Compound  Space group  Theory  Theoretical minimum vertical gap between the valence and conduction bands [eV]  Theoretical E_gap with SO coupling [eV]  measured
BiSbTe3  P2/m, #10  r2SCAN+rVV10  0.47  0.10  -
2H-MoTe2  P63/mmc  r2SCAN+rVV10  1.08  0.85  smallest direct gap 1.06 eV (roughly, as the A exciton's energy, at an unstated temperature, by spectroscopic ellipsometry, on exfoliated multilayer flakes), band gap 1.0 eV (2H)